Simulation summary

Co2NiSi6 [C2/c]
functional: DFT (PBEsol)
enthalpy of formation: -0.57 eV per atom

Fe3Al [Fm-3m]
functional: DFT (PBE)
enthalpy of formation: -0.20 eV per atom
experiment: formation enthalpy -78 kJ/mol (assessed experimental data)

InB5N6 [P-6m2]
functional: PET-OMat-S (machine-learned potential)
remark: doubtful: it includes the strain energy of another functional's geometry
enthalpy of formation: 0.39 eV per atom

HfZrTi2N4 [Pmmm]
functional: DFT (PBE)
enthalpy of formation: -1.70 eV per atom